First-principles data

r2SCAN+rVV10 run on Na4SnSb3 [Fmm2] finished: net magnetic moment μ = 0.0 μB per atom
DFT-PBEsol run on palladium bismuth antimonide PdBiSb [P2_13, #198] finished: logarithmically averaged phonon energy ħω_log = 8.4 meV, defect-free London length λL = 71 nm, clean-limit coherence length = 4813 nm, product λ⟨ω²⟩ of EPC constant and mean square phonon frequency = 52 meV²
DFT-r2SCAN run on K2NiF4-type SnBa2O4, temperature: 300, carriers: electrons, doping: 19 finished: AMSET electron mobility along the second-best axis at 300 K = 53 cm² V⁻¹ s⁻¹, relative contribution of polar optical phonons to electron scattering in the pure crystal at 300 K = 98 %, AMSET-calculated mobility at 300 K for an electron concentration of 10¹⁹ cm⁻³ = 72 cm² V⁻¹ s⁻¹, electrical conductivity at an electron concentration of 10¹⁹ cm⁻³ and 300 K (AMSET) = 116 S/cm, zT_max (n-type, 300 K, assumed κ_lat) = 0.08, deformation potential constant E1 for electrons = 5.8 eV
PBEsol, from the optical spectrum run on strontium bismuth iodide SrBiI [P4/nmm, #129], wavelength: 633, thickness: 10 finished: plasma frequency ωp of the free electrons = 5.09 eV
r2SCAN+rVV10 run on calcium magnesium antimonide CaMg5Sb4 [P-3m1, #164] finished: atomic volume = 27 Å^3/atom
r2SCAN+U+rVV10 run on cesium manganese bromide Cs2MnBr6 [Fm-3m, #225] finished: electron effective mass for density of states calculations = 4.82 m₀, closest approach in energy of the next band to the lowest conduction band in the vicinity of the CBM = 0.23 eV, electron effective mass in the lightest direction = 1.72 m₀, heaviest principal electron mass = 1.72 m₀, interband spacing to the next-higher band at the electron band edge = 0.46 eV, valence-band DOS effective mass = 6.10 m₀
r2SCAN+rVV10 run on PbCs2Cl2F2 [I4/mmm, #139] finished: theoretical band gap Eg = 3.7 eV
DFT-r2SCAN run on cesium rubidium lead fluoride CsRbPb2F6 [R3, #146] finished: formation enthalpy = -2.7 eV/atom
DFT-r2SCAN run on Rb5BrF4 [R-3m] finished: Fröhlich coupling constant for electrons = 4.36, Eb of the large electron polaron = 135.1 meV, Fröhlich αh = 12.60, mode-averaged longitudinal polar-optical phonon energy = 29 meV, electronic dielectric constant used for the polaron calculation = 2.19, static dielectric constant ε0 in the Fröhlich polaron model = 6.2
r2SCAN+rVV10 with independent particles and HSE06's gap, at long wavelengths run on lithium silver niobium oxide LiAgNb2O6 [Cc, #9], gap: HSE06, wavelength: 1310, thickness: 500 finished: n(0) (IPA) = 2.31, independent-particle birefringence Δn in the long-wavelength limit = 0.052
DFT-r2SCAN run on CaC4O4 [C2/c, #15] finished: theoretical density = 2.25 g/cm3, energy of cohesion = 6.11 eV/atom
r2SCAN+rVV10 with independent particles and HSE06's gap, at long wavelengths run on Cs3S4I9 [P2, #3], gap: HSE06, wavelength: 589, thickness: 500 finished: n(0) (IPA) = 2.16, independent-particle birefringence Δn in the long-wavelength limit = 0.614
DFT-r2SCAN run on lithium barium gallium oxide LiBa2GaO4 [Cmc2_1, #36] finished: atomic volume = 15 Å^3/atom
DFT-r2SCAN run on potassium lithium hafnium telluride KLiHfTe3 [P2_1/m, #11] finished: net magnetic moment μ = 0.0 μB per atom
r2SCAN+rVV10 run on Ca3GeSe4 [Pmn2_1, #31] finished: formation enthalpy = -1.8 eV/atom
r2SCAN+rVV10 run on lithium calcium germanide LiCaGe2 [Pnma, #62] finished: atomic volume = 21 Å^3/atom [experiment: volume = 21.35 Å³/atom (diffraction)]
DFT-r2SCAN run on Li-Ca-Mg-Cu compound Li6CaMg2Cu [R-3m, #166] finished: net magnetic moment μ = 0.0 μB per atom
r2SCAN+rVV10 run on indium sulfide InS [C2/m, #12] finished: theoretical density = 5.19 g/cm3, energy relative to the most stable decomposition products = 11 meV per atom, energy of cohesion = 3.54 eV/atom [experiment: InS (orthorhombic, Pnnm): density = 5.2 g/cm³ (298 K)]
DFT-r2SCAN run on potassium uranium oxide K2UO4 [Pbam, #55] finished: formation enthalpy = -2.8 eV/atom [experiment: K2UO4 (I4/mmm): formation enthalpy = -1920 kJ/mol (298.15 K, solution calorimetry)]
DFT-r2SCAN run on Sr-Tl-Bi compound SrTl2Bi [P4/mmm, #123] finished: atomic volume = 32 Å^3/atom
DFT-r2SCAN run on Na-Li-Sn compound NaLi5Sn4 [R3m, #160] finished: total solar absorptance of a smooth, flat surface = 50 %, LSPR quality factor −ε′/ε″ (λ = 555 nm) = 0.00, reflectance R at λ = 555 nm = 43 %, visible light transmittance of a film 10 nm thick = 28 %, reflectance contrast between polarisations at 555 nm = 18 points, intermediate principal plasma energy normalized to the largest = 1
DFT-r2SCAN run on hafnium titanium technetium boride HfTiTcB2 [Pmc2_1, #26] finished: net magnetic moment μ = 0.0 μB per atom
r2SCAN+rVV10 run on γ-PdCl2 [P21/c] finished: highest hole effective mass in any crystal direction = 2.61 m₀, vertical energy spacing from the valence band edge to the next band below = 0.58 eV, closest approach in energy of the next band to the lowest conduction band in the vicinity of the CBM = 0.13 eV, minimum splitting between the top two valence bands near the VBM = 0.50 eV, largest effective mass of either carrier type along any direction = 2.61 m₀, greater of the density-of-states masses mde and mdh = 1.66 m₀
r2SCAN+rVV10 run on KMgHg2P [P4/nmm] finished: bandwidth of hyperbolic dispersion = 0.72 eV, chroma C* = 12, L* colour parameter = 70, a* value = 3, b* component in CIE L*a*b* color space = 12, smallest principal plasma frequency ħω_p = 1.64 eV